Computed values

When LiP4 [C2/m] is calculated with r²SCAN, the computed VBM–CBM gap is 0.8 eV. We ran HSE06 on AcKPo2 [P-3m1, trigonal] and found that its computed VBM–CBM gap is 2.2 eV. We ran r²SCAN on NbLiF6 [R-3, rhombohedral] and found that its computed VBM–CBM gap is 6.1 eV. We ran HSE06 on cubic perovskite MgCsF3 and found that its computed VBM–CBM gap is 9.0 eV. We ran HSE06 on LiCs2F3 [Cmcm, orthorhombic] and found that its computed VBM–CBM gap is 7.7 eV. We ran r²SCAN on NbP5O15 [P1, triclinic] and found that its computed VBM–CBM gap is 2.8 eV. We ran r²SCAN on WCdCa2O6 [P21/c, monoclinic] and found that its computed VBM–CBM gap is 3.4 eV. We ran r²SCAN+rVV10 on AgBa2S2Br2 [I4/mmm, tetragonal] and found that its computed VBM–CBM gap is 0.0 eV. When Sc2BeS4 [Fd-3m, cubic] is calculated with HSE06, the computed VBM–CBM gap is 1.4 eV. We ran r²SCAN on RhSrGeH [P4/nmm, tetragonal] and found that its computed VBM–CBM gap is 0.0 eV. When CdLa2 [I4/mmm, tetragonal] is calculated with r²SCAN, the computed VBM–CBM gap is 0.0 eV. When ThGeS [I4/mmm, tetragonal] is calculated with r²SCAN+rVV10, the computed VBM–CBM gap is 0.0 eV. When LiNbO2 [P63/mmc] is calculated with r²SCAN+rVV10, the computed VBM–CBM gap is 1.9 eV. When KSiH3 [R3m] is calculated with HSE06, the computed VBM–CBM gap is 3.5 eV. We ran HSE06 on CsIn(CO3)2 [R-3] and found that its computed VBM–CBM gap is 5.3 eV. We ran DD-r²SCANH with spin-orbit coupling on AgCs3O [P63/mmc, hexagonal] and found that its computed VBM–CBM gap is 2.8 eV. We ran HSE06 on BaTlBr3 [R-3, rhombohedral] and found that its computed VBM–CBM gap is 4.3 eV. We ran r²SCAN on MnZrN2 [P2/c] and found that its computed VBM–CBM gap is 0.4 eV. When AlHS [P3m1, trigonal] is calculated with HSE06+D3, the computed VBM–CBM gap is 4.1 eV. When Li3SrAlTe4 [P-43m] is calculated with HSE06, the computed VBM–CBM gap is 2.8 eV. Experimentally, Bi2TeSe2 (alloy, R-3m) has a band gap of 0.25 eV (ARPES at 10-80 K). We ran HSE06 on skippenite (Bi2TeSe2) [R-3m, rhombohedral] and found that its computed VBM–CBM gap is 1.2 eV. When NbZnGa2 [I4/mmm] is calculated with r²SCAN, the computed VBM–CBM gap is 0.0 eV. We ran r²SCAN+rVV10 on Hg3Rb2Se4 [Cm, monoclinic] and found that its computed VBM–CBM gap is 0.8 eV. When RbBrF4 [I4/mcm] is calculated with r²SCAN, the computed VBM–CBM gap is 3.9 eV. When Ga7Sb5Se2I2 [Imm2] is calculated with HSE06, the computed VBM–CBM gap is 0.9 eV. We ran DD-r²SCANH with spin-orbit coupling on Cu3Rb3P2 [R-3m, rhombohedral] and found that its computed VBM–CBM gap is 2.5 eV. When SbTeO3Br [P3m1, trigonal] is calculated with HSE06, the computed VBM–CBM gap is 3.0 eV. We ran r²SCAN on Li3NbO4 [Pmn21] and found that its computed VBM–CBM gap is 5.8 eV. We ran HSE06 on SnBrF3 [P4/mmm, tetragonal] and found that its computed VBM–CBM gap is 2.0 eV. When LiRbSO4 [I-4, tetragonal] is calculated with HSE06, the computed VBM–CBM gap is 6.9 eV. When ThLi2N2 [P-3m1, trigonal] is calculated with HSE06, the computed VBM–CBM gap is 3.3 eV. When CaSiF6 [R-3] is calculated with r²SCAN+rVV10, the computed VBM–CBM gap is 8.8 eV.